Ti3CN2 (P4/nmm), neutral N vacancy (site 2 of 2), 48-atom cell, from the pure elements; MS-B86bl (remark: doubtful: it includes the strain energy of another functional's geometry); formation enthalpy: 2.50 eV
(0 1 0) Pb4O2SBr2 surface (C2/m, monoclinic), film 6.1 angstroms in thickness; r2SCAN; ionization energy: 5.20 eV
(0001) Pd6AuIn8 surface (R-3, rhombohedral), film 11.0 angstroms in thickness; PBEsol; surface energy σ: 0.96 J/m²
Tl2MnSnTe4 (I-42m), (100) surface, 8.4 Å film; PBEsol (remark: not the ground state); magnetization M: 0.62 μB/atom
TiIr6Rh (Fm-3m, cubic), iron at the rhodium position, 1/4 substitution; r2SCAN (remark: doubtful); total magnetization of the cell: 1.895 Bohr magnetons
W2Se3Te (P2/m, monoclinic); TASK; orientationally averaged effective hole mass (harmonic average): 0.890 m_0
Ga5AlAs2Sb4 (Pm, monoclinic), neutral missing antimony atom (site 3 of 4), 24-atom simulation cell; MS1; calculated HOMO-LUMO gap: 0.000 eV
In2AlAs2Sb (Cm), (010) surface, 10.8 Å film; LDA; CBM depth below vacuum: 4.16 eV
Ag2GeS3 (Imm2), (100) surface, 3.8 Å film; r2SCAN; ionization energy: 5.66 eV
(0 0 1) Rh5CuAl6 surface (Immm, orthorhombic), film 12.8 angstroms in thickness; rev-vdW-DF2; electronic density of states near the Fermi level (within about 0.2 eV): 0.368 states/eV per atom
Ba4SrPbCa2Se6S2 (P1, triclinic); SCAN0; calculated bandgap energy: 3.60 eV
Sc4PtNi2Au (R-3m); SevenNet-0 (machine-learned potential); elastic tensor component C44: 11.49 GPa; VRH Poisson's ratio: 0.445; speed of sound (longitudinal, polycrystalline): 4.049 km s⁻¹; speed of sound (shear waves, polycrystal): 1.278 km s⁻¹; Debye temperature derived from elastic moduli: 166.8 K
(11-20) dizirconium carbide surface (R-3m, rhombohedral), film 6.6 angstroms in thickness; r2SCAN; vacuum work function: 3.06 eV
Mg2LaZnP3 (P63/mmc, hexagonal), antimony at the phosphorus position (3-fold site), 1/18 substitution; r2SCAN; substitution energy E_sub: 0.99 eV
(1 0 0) CsRbSb2S4 surface (C2, monoclinic), film 11.8 angstroms in thickness; HSEsol; calculated minimum direct energy gap: 2.519 eV
K3Au3As2 (R-3m, rhombohedral), neutral missing arsenic atom, 32-atom simulation cell; optB88-vdW; calculated largest eigenvalue gap in the neighborhood of the Fermi level: 0.984 eV; calculated HOMO-LUMO gap: 0.000 eV
Sc3GaAl2N6 (P-3m1); HSE06; calculated largest eigenvalue gap in the neighborhood of the Fermi level: 2.114 eV; calculated HOMO-LUMO gap: 2.114 eV
Ti5Rh3 (Im-3m, cubic), copper at the rhodium position, 1/12 substitution; rMS-RPBEl; electronic density of states near the Fermi level (within about 0.4 eV): 1.067 states/eV per atom
MgCd2S3 (Cmc21), (010) surface, 10.6 Å film; r2SCAN; surface energy σ: 0.49 J/m²
Ag3In (Pmmn, orthorhombic); PET-MAD-S 1.6 (machine-learned potential); average volume per atom: 18.3 A^3/atom; vs experimental value: Ag3In (Pm-3m): volume = 17.79 Å³/atom (diffraction)
Hf3Zr3Co4Si6 (Amm2), Ru substituting for Co (site 2 of 2), 1 in 12; PBEsol; electronic density of states near the Fermi level (within about 0.4 eV): 0.741 states/eV per atom
La3CrAlS7 (P63, hexagonal), neutral oxygen interstitial, 24-atom simulation cell; LC-ωPBE (remark: doubtful); calculated largest eigenvalue gap in the neighborhood of the Fermi level: 6.809 eV
(0 1 0) CuVO3 surface (Cm, monoclinic), film 6.3 angstroms in thickness; LDA; CBM depth below vacuum: 5.03 eV
Sc3Pd12Sb (P4/mmm, tetragonal); PBEsol; electronic density of states near the Fermi level (within about 0.4 eV): 0.544 states/eV per atom